First-principles data

Within rigid-ion Morse (force field), ordered Sr0.5Ca0.5O (R-3m, no. 166) ((11-20)-plane biaxial strain: -4.5%) is found to have an atomic volume of 14.4 Å³/atom.

Within LDA, Cd2PbS2Te (P3m1, no. 156) is found to have an atomic volume of 29.7 Å³/atom.

Within rVV10, SnTe2 (P6_3/mmc, no. 194) is found to have an atomic volume of 33.2 Å³/atom.

La2AgCuSi2 (P-6m2) was studied in PBEsol, where its atomic volume equals 21.8 Å³/atom.

Within PET-OMat-S (machine-learned potential), Mg2Cd3SeS4 (Cm) is found to have an atomic volume of 25.6 Å³/atom.

ZrTaFeAl3 (R3m, no. 160) was studied in PBEsol, where its atomic volume equals 15.5 Å³/atom.

ordered SnSe0.5Te0.5 (Pmm2, no. 25) was studied in PET-OMat-S (machine-learned potential), where its atomic volume equals 31.0 Å³/atom.

Within PET-OMAD-S (machine-learned potential), Li4BaSb2 (R-3m, no. 166) is found to have an atomic volume of 23.9 Å³/atom.

KTl2InF4 (Pm) was studied in PET-MAD-S 1.6 (machine-learned potential), where its atomic volume equals 20.9 Å³/atom.

AuGaSn (F-43m, no. 216) was studied in PBEsol, where its atomic volume equals 21.8 Å³/atom.

Ga2Al4N3As3 (Cm, no. 8) (uniaxial [100] strain of +1.6%) was studied in PBEsol, where its atomic volume equals 16.1 Å³/atom.

Ba3Ti2SnO9 (P-3m1) was studied in r2SCAN, where its atomic volume equals 13.2 Å³/atom.

Within PBEsol, cristobalite-type PNO (I2_12_12_1, no. 24) ((010)-plane biaxial strain: +2%) is found to have an atomic volume of 13.1 Å³/atom.

PbBiO2F (P2_1/m, no. 11) was studied in r2SCANh, where its atomic volume equals 18.1 Å³/atom.

ScTa2Fe3 (P4/mmm, no. 123) was studied in r2SCAN+rVV10, where its atomic volume equals 14.4 Å³/atom.

Ti5VAl2C4 (P3m1, no. 156) was studied in PBEsol, where its atomic volume equals 12.1 Å³/atom.

Within r2SCAN, HfZr2Ni3 (P4/mmm) is found to have an atomic volume of 16.1 Å³/atom.

ReO3-type CaZrF6 ((001)-plane biaxial strain: +2.4%) was studied in PBEsol, where its atomic volume equals 20.1 Å³/atom.

ZrTi2NbN4 (R3m, no. 160) was studied in r2SCAN, where its atomic volume equals 10.4 Å³/atom.

orthorhombic SrCuO2 (pressurized to 5 GPa) was studied in optB88-vdW, where its atomic volume equals 14.0 Å³/atom.

Within PBEsol, Mn2FeZn (F-43m) (remark: doubtful) is found to have an atomic volume of 11.4 Å³/atom.

NbCoSi (F-43m, no. 216) (uniaxial [111] strain of +1.5%) was studied in rSCAN, where its atomic volume equals 14.7 Å³/atom.

Cu2HgSiSe4 (I-42m, no. 121) ((001)-plane biaxial strain: -1.5%) was studied in OFR2, where its atomic volume equals 22.0 Å³/atom.

Within PBEsol, Mg2ZrN2 (P-3m1, no. 164) is found to have an atomic volume of 13.5 Å³/atom.

Within r2SCAN-L, delafossite AgInO2 (R-3m) (-0.8% biaxial strain in the (11-20) plane) is found to have an atomic volume of 14.9 Å³/atom. Experiment gives unstrained AgInO2 (R-3m) a volume of 14.63 Å³/atom (diffraction).

Lu2Zn2AsSbO2 (P4mm) was studied in PET-MAD-S 1.6 (machine-learned potential), where its atomic volume equals 17.6 Å³/atom.

Within r2SCAN+D3(BJ), Cs2NaRhI4Br2 (C2/m, no. 12) is found to have an atomic volume of 37.8 Å³/atom.

VMoP2 (P-3m1) was studied in SCAN+rVV10, where its atomic volume equals 13.6 Å³/atom.

V2Sn (I4/mmm) (-2% biaxial strain in the (100) plane) was studied in HSE06, where its atomic volume equals 15.1 Å³/atom.

Rh2ZnSi (P4/mmm, no. 123) was studied in MS-PBEl, where its atomic volume equals 13.0 Å³/atom.

Cd2HfSnO6 (R3, no. 146) ((0001)-plane biaxial strain: +1.5%) was studied in PBEsol, where its atomic volume equals 12.7 Å³/atom.

AcZn2PN4 (I-42m, no. 121) ((100)-plane biaxial strain: +0.75%) was studied in r2SCAN, where its atomic volume equals 12.6 Å³/atom.